Simulation summary

At the r2SCAN level, BiCaO₅P (P1̄) shows a calculated energy gap of 4.1 eV.

At the r2SCAN level, Ba3SrSn2O6 (P-3m1) shows a calculated energy gap of 2.3 eV.

According to r²SCAN+rVV10, CuInSe₄Si (I4̄) has a calculated energy gap of 1.4 eV.

At the r2SCAN level, Al₂O₆Se (Pnnm) shows a calculated energy gap of 3.5 eV.

At the r²SCAN+rVV10 level, 3R-CNb₂S₂ shows a calculated energy gap of 0.0 eV. Measurements on CNb2S2 (MXene) find a band gap of 0 eV (a metal, no gap).

At the r2SCAN level, Mn₂MoP₁₂ (C2/c) shows a calculated energy gap of 0.2 eV.

According to r²SCAN+U, orthorhombic erbium chromite (remark: 4f levels left out) has a calculated energy gap of 3.0 eV. In experiments on it, the optical gap is 3.28 eV (from a Tauc plot for a direct gap, at an unstated temperature, by diffuse reflectance, on a powder).

According to r2SCAN, KNaO₃Ti (C2/c) has a calculated energy gap of 4.1 eV.

At the r²SCAN+rVV10 level, Fe(H₂PO₂)₃ (ferric hypophosphite) (R3̄) shows a calculated energy gap of 2.2 eV.

According to r²SCAN+rVV10, AsInS (P2₁/m) has a calculated energy gap of 0.0 eV.

According to r2SCAN, Mg2Nb2O7 (C2/m) has a calculated energy gap of 3.9 eV.

At the r2SCAN level, AlBa₂InO₅ (P6₃/mmc) shows a calculated energy gap of 2.5 eV.

According to r2SCAN, LaP₅ (lanthanum pentaphosphide) (P2₁/m) has a calculated energy gap of 0.3 eV.

At the r2SCAN level, RhRu₅Y₆ (Cmmm) shows a calculated energy gap of 0.0 eV.

At the r2SCAN level, Cu₂EuF₈Na (I422) shows a calculated energy gap of 0.6 eV.

At the r2SCAN level, MnAlCr4S8 (F-43m) shows a calculated energy gap of 0.0 eV.